{"compound": "YAP (yttrium orthoaluminate)", "system": "neutral Al-site vacancy (V_{Al}), cell size N_atoms = 40", "method": "AM05", "M_tot per cell [Bohr magnetons]": 3, "highest spin moment of any atom [Bohr magnetons]": 0.426}
{"compound": "Al5 As1 In2 P2 Sb4", "space_group": "Cm", "method": "DFT-LDA", "remark": "doubtful: it includes the strain energy of another functional's geometry", "ΔHf [eV/atom]": -0.25}
{"compound": "As1 B12 P1", "space_group": "R3m", "method": "DFT-LDA", "theoretical widest DOS gap near the Fermi level EF [eV]": 2.535, "theoretical gap between the highest occupied and lowest unoccupied levels [eV]": 2.535}
{"compound": "Cr2 Se2 Te4 V1", "space_group": "C2/m", "system": "free-standing 2D crystal, layer number N = 1", "method": "rVV10", "net magnetization [Bohr magnetons per atom]": 0.61}
{"compound": "(001)-oriented Ge1 Si1 surface", "space_group": "C2/c", "system": "hydrogen-terminated film, 4.8 Å thick", "method": "r2SCAN+rVV10", "remark": "doubtful: it includes the strain energy of another functional's geometry", "surface energy γ relative to the bulk crystal and gas-phase H2 [J/m^2]": 0.261}
{"compound": "B2 Cr1 Mn1", "space_group": "Amm2", "system": "neutral Cr-site vacancy (V_{Cr}), 24-atom host supercell, chemical potentials taken from the elemental phases", "method": "GGA-PBEsol", "energy of formation [eV]": 2.86}
{"compound": "(001)-oriented Mg1 Pb1 surface", "space_group": "Pmma", "system": "21.4 Å thick layer", "method": "GGA-PBEsol", "E_vac − EF [eV]": 3.89}
{"compound": "Cr1 Mo1 S2 Se2", "space_group": "P3m1", "system": "neutral Se-site vacancy (V_{Se}) (next to 3 Cr), 24-atom host supercell, chemical potentials taken from the elemental phases", "method": "PET-OMat-S (machine-learned potential)", "remark": "doubtful: it includes the strain energy of another functional's geometry", "energy of formation [eV]": 1.58}
{"compound": "Hf1 O8 Ti3", "space_group": "Cmmm", "method": "GGA-PBEsol", "theoretical energy gap [eV]": 1.92}
{"compound": "(100)-oriented Ce1 Co1 Fe1 P2 surface", "space_group": "I-4m2", "system": "3.7 Å thick layer", "method": "GGA-PBE", "remark": "doubtful", "E_vac − EF [eV]": 4.46}
{"compound": "Cr2Cl3Br3", "space_group": "R3", "system": "sheet, 2 layers", "method": "rev-vdW-DF2", "remark": "doubtful", "conduction band minimum below the vacuum level [eV]": 4.77}
{"compound": "Cu1 S4 Ti2", "space_group": "I4_1/amd", "system": "substitutional Al impurity at the Cu site (Al_{Cu}), substituted fraction x = 1/4", "method": "GGA-PBE", "remark": "doubtful: it includes the strain energy of another functional's geometry", "substitutional energy [eV]": -0.85}
{"compound": "(010)-oriented K1 Sb1 surface", "space_group": "P2_1/c", "system": "7.1 Å thick layer", "method": "GGA-PBE", "average nearest-neighbor distance ⟨dNN⟩ [Å]": 3.147, "distance between the top and bottom atomic planes of the slab [Å]": 5.765, "minimum distance between any two atoms [Å]": 2.736}
{"compound": "C1 In2 Te1", "space_group": "R3m", "system": "substitutional As impurity at the C site (As_{C}), substituted fraction x = 1/7", "method": "PET-OMAD-S (machine-learned potential)", "substitutional energy [eV]": -3.09}
{"compound": "AgAlO2", "space_group": "P63/mmc", "system": "under +1% of biaxial strain in the (0001) plane", "method": "GGA-PBEsol", "a-axis lattice constant [Å]": 2.911, "unit-cell parameter c [Å]": 12.14, "lab value": "unstrained AgAlO2 (2H, P63/mmc): a = 2.896, c = 12.219 Å (single crystal, X-ray diffraction)"}
{"compound": "Hf2 S6 Ti1", "space_group": "C2/m", "system": "free-standing 2D crystal, N = 2 layers", "method": "PBE+D3(BJ)", "conduction band minimum below the vacuum level [eV]": 5.61}
{"compound": "Nb1 S4 Sn1", "space_group": "P3m1", "system": "substitutional vanadium impurity at the Nb site, substituted fraction x = 1/4", "method": "rev-vdW-DF2", "substitutional energy [eV]": 0.65}
{"compound": "ε-FeSi-type nickel monosilicide", "system": "substitutional Al impurity at the Ni site (Al_{Ni}), 12.5% Al-doped", "method": "DFT-LDA", "DOS near EF (about ±0.4 eV) [states/eV per atom]": 0.430}
{"compound": "ZnTiO3 (zinc metatitanate)", "space_group": "Pna2_1", "method": "MACE-MPA-0 (machine-learned potential)", "remark": "without LO-TO splitting", "ω_max(Γ) [1/cm]": 770}
{"compound": "(010)-oriented Al1 B1 N1 P1 surface", "space_group": "Cm", "system": "4.6 Å thick layer", "method": "PBE+D3(BJ)", "remark": "doubtful: it includes the strain energy of another functional's geometry", "surface energy [J/m^2]": 1.28}
{"compound": "V3Ga (vanadium-gallium)", "space_group": "Cmmm", "system": "(010) face, 6.2 Å thick layer", "method": "PW91", "E_vac − EF [eV]": 4.24}
{"compound": "Ge1 O8 Si1 Sn2", "space_group": "Cmm2", "method": "GGA-PBEsol", "theoretical energy gap [eV]": 1.43}
{"compound": "(11-20)-oriented Al1 Ga1 N2 surface", "space_group": "P3m1", "system": "7.9 Å thick layer", "method": "GGA-PBE", "conduction band minimum below the vacuum level [eV]": 3.48}
{"compound": "ScAl3N4", "space_group": "Pmm2", "system": "neutral N vacancy (next to 2 Al and 2 Sc), 32-atom cell, from the pure elements", "method": "GGA-PBE", "energy of formation [eV]": 4.29}
{"compound": "vanadium dioxide(R)", "method": "WC", "DOS near EF (about ±0.2 eV) [states/eV per atom]": 0.829}
{"compound": "Mg2 O3 Zn1", "space_group": "Immm", "method": "GGA-PBE", "a-axis lattice constant [Å]": 3.031, "lattice parameter b [Å]": 4.277, "unit-cell parameter c [Å]": 9.077, "mass per unit volume [g cm⁻³]": 4.573, "average nearest-neighbor distance ⟨dNN⟩ [Å]": 2.125, "minimum distance between any two atoms [Å]": 2.119}
{"compound": "Ge9Si", "space_group": "Cm", "system": "Ga substituting for Ge (site 3 of 9), 1 in 27", "method": "DFT-LDA", "substitutional energy [eV]": 0.15}
{"compound": "Co3 Ni1 Si8", "space_group": "Pmmm", "system": "neutral Si-site vacancy (V_{Si}) (next to 4 Co), cell size N_atoms = 24", "method": "GGA-PBE", "average nearest-neighbor outward relaxation at the defect site [Å]": -0.093, "maximum host-atom displacement [Å]": 0.115}
{"compound": "As2 Ga2 Hf1 Ti1", "space_group": "C2", "method": "GGA-PBEsol", "a-axis lattice constant [Å]": 5.103, "lattice parameter b [Å]": 8.652, "unit-cell parameter c [Å]": 5.144, "mass per unit volume [g cm⁻³]": 8.670, "average nearest-neighbor distance ⟨dNN⟩ [Å]": 2.667, "conventional unit cell angle β [deg]": 119.6}
{"compound": "(11-20)-oriented Cd1 S1 Se1 Zn1 surface", "space_group": "R3m", "system": "8.1 Å thick layer", "method": "PBE0@PBE", "theoretical minimum direct energy gap [eV]": 3.471, "lab value": "Cd0.5Zn0.5S0.5Se0.5 (wurtzite, P63mc): band gap 2.43 eV (film, 300 K, optical transmission)"}
{"compound": "phenacite-type germanium nitride", "system": "neutral Ge-site vacancy (V_{Ge}), germanium-rich, 28 atoms/cell", "method": "GGA-PBE", "remark": "doubtful: it includes the strain energy of another functional's geometry", "energy of formation [eV]": 8.64}
{"compound": "CoNiGeSi", "space_group": "P21/m", "system": "(001) surface, 17.5 Å film", "method": "MACE-MPA-0 (machine-learned potential)", "surface energy [J/m^2]": 1.38}